Calculated properties

Na3Ag2F4Br (Cm) was studied in DFT (PBEsol) (remark: doubtful: the cell and its end members may not have kept one structure), where its formation energy referenced to the I4/m phases of Ag5F4Br and Na5F4Br equals 5.626 meV atom⁻¹.

Ba2Cu3S5 (Cmmm) was studied in MACE-MPA-0 (machine-learned potential) (remark: without LO-TO splitting), where its highest optical phonon frequency at Γ equals 338 cm-1.

V5Pd (Cmmm) (P = 1.5 GPa) was studied in MS-PBEl (remark: doubtful: the cell may not be fully relaxed), where its average DOS within approximately ±0.2 eV of the Fermi level equals 0.913 states/eV per atom.

Rh (Fm-3m) was studied in DFT (r2SCAN), where its elastic constant C44 equals 198.3 GPa, its Poisson's ratio (Voigt–Reuss–Hill average) equals 0.258, its aggregate compressional wave velocity V_P equals 6.357 km/s, its polycrystalline shear wave velocity equals 3.632 km/s and its Debye temperature from elastic wave velocities equals 501.3 K. Experimentally, it has a C44 of 184 GPa (fcc, 300 K), a Poisson's ratio of 0.26 (polycrystal, 295 K), a longitudinal speed of sound of 6190 m/s (fcc, 293 K), a transverse speed of sound of 3470 m/s and a Debye temperature of 480 K (0 K).